First-principles data

r²SCAN run on InKTe2 [I4/mcm], (100) slab finished: ionization potential = 5.62 eV
HSE06 run on orthoferrite FeTbO3 finished: volume = 11.3 Å³ per atom [observed: volume = 11.39 Å³/atom (diffraction)]
HSE06 run on HfGa16La7O36 [P1] finished: calculated band gap = 1.08 eV
r²SCAN run on TlPd [P63/mmc], (10-10) slab (remark: on (10−10), O next to Pd and Tl, H to Pd) finished: energy of H2O's fragments side by side in r2SCAN = 0.39 eV
r²SCAN run on Pd2Mg [Pnma], (210) slab finished: work function = 4.41 eV
PBEsol, harmonic run on InCo2Er [Pmma] finished: lowest optical phonon at Γ (negative if imaginary) by PBEsol = 56 cm⁻¹, highest phonon at Γ without the LO shift by PBEsol = 259 cm⁻¹, lowest phonon among the waves that double the cell (negative if imaginary) by PBEsol = 34 cm⁻¹, most imaginary phonon (negative, or 0 if there is none) by PBEsol = 0 cm⁻¹, top of the phonon spectrum by PBEsol = 271 cm⁻¹, mean phonon frequency by PBEsol = 138 cm⁻¹
r²SCAN run on MgPd2Al [P4/mmm] finished: shear modulus = 44 GPa, Young's modulus = 119 GPa
RPBE run on Mo3Ta2 [I4/mmm] finished: adsorption energy of H by RPBE = -0.724 eV, adsorption energy of CO by RPBE = -1.66 eV, adsorption energy of H less that of CO by RPBE = 0.93 eV
r²SCAN+rVV10 run on BaSb2O4 [C2/m], (100) surface finished: semilocal electron affinity = 2.22 eV, semilocal ionisation energy = 5.58 eV
r²SCAN run on AuAgO2 [P21/c] finished: calculated least direct gap = 1.09 eV
HSEsol run on Ti12Hf3Ba16SiO48 [I4mm] finished: calculated band gap with spin-orbit coupling = 3.45 eV, density = 6.72 g/cm³, energy above competing phases = 27 meV/atom
HSE06 run on Cr3RbO8 [C2/m] finished: largest atomic moment = 2.37 μB, magnetisation = 0.00 T, lead of parallel spins over the best other order = -7 meV per magnetic atom
r²SCAN+rVV10 run on SnBa2Te3 [C2/c], neutral V_Te finished: change of the net moment by a vacancy = 0.00 μB
r²SCAN+U run on VMg6O8 [Fm-3m] finished: shear modulus = 95 GPa, Young's modulus = 235 GPa
r²SCAN+rVV10 run on Cu2GeTeS2 [Cc] finished: formation energy = -0.30 eV per atom
r²SCAN run on Rh3Pr3Li [Cmcm] finished: density = 7.96 g/cm³, energy above competing phases = 10 meV/atom, states at Fermi level = 0.66 per eV per atom
HSE06 run on Ta4Ba3O12 [P4/mmm] finished: calculated band gap = 0.00 eV
r²SCAN0 run on Ti7GaZn8F48 [R-3] finished: density = 3.70 g/cm³, energy above competing phases = 34 meV/atom
r²SCAN run on AlZr4C2 [Cmcm], P_i finished: binding energy of one added P atom = -0.71 eV, volume that one added P atom takes up = 15.8 Å³, change of the cell's net moment with one P atom added = 0.00 μB
r²SCAN+rVV10 run on CoZn3Hg8Se12 [P1] finished: density = 7.36 g/cm³, energy above competing phases = 26 meV/atom, cohesive energy = 2.39 eV/atom
r²SCAN run on Al2MoTi3 [P-3m1], (10-13) slab finished: surface energy = 2.37 J/m²
r²SCAN+rVV10 run on Sn2K2Se5 [C2/c] finished: shear modulus = 13 GPa, Young's modulus = 33 GPa
r²SCANh run on Al3Ga12YP16 [I-43m] finished: formation energy = -0.60 eV per atom
r²SCAN+rVV10 run on Zn3Rb2F8 [R-3m] finished: density = 4.14 g/cm³, energy above competing phases = 93 meV/atom, cohesive energy = 3.78 eV/atom
r²SCAN run on CdZn7S8 [F-43m] finished: electronic permittivity by r2SCAN = 5.45
r²SCAN run on Ca4ZrN4 [P-1], (01-1) surface finished: surface energy = 1.05 J/m²
r²SCAN+rVV10 run on AlSbI6 [P21/m], (101) slab (remark: perhaps lowered by a distortion) finished: surface energy = 0.07 J/m²
r²SCAN run on CuLiCO3 [Ibca], (010) slab (remark: may be polar) finished: surface energy = 0.70 J/m²
r²SCAN run on GdScO3 [Pnma], neutral Gd vacancy, Gd-rich finished: formation energy = 12.68 eV
r²SCAN run on AlZnAu [Fddd], (111) slab finished: surface energy = 1.03 J/m²
r²SCAN run on La2Ba2Se5 [Pnma], neutral V_La finished: change of the net moment by a vacancy = 1 μB
the study of adsorption in HSE06+D4 (starting from r²SCAN's structures) run on GaMoGe [P3212], (0001) slab finished: adsorption energy of CO by HSE06+D4 = -2.38 eV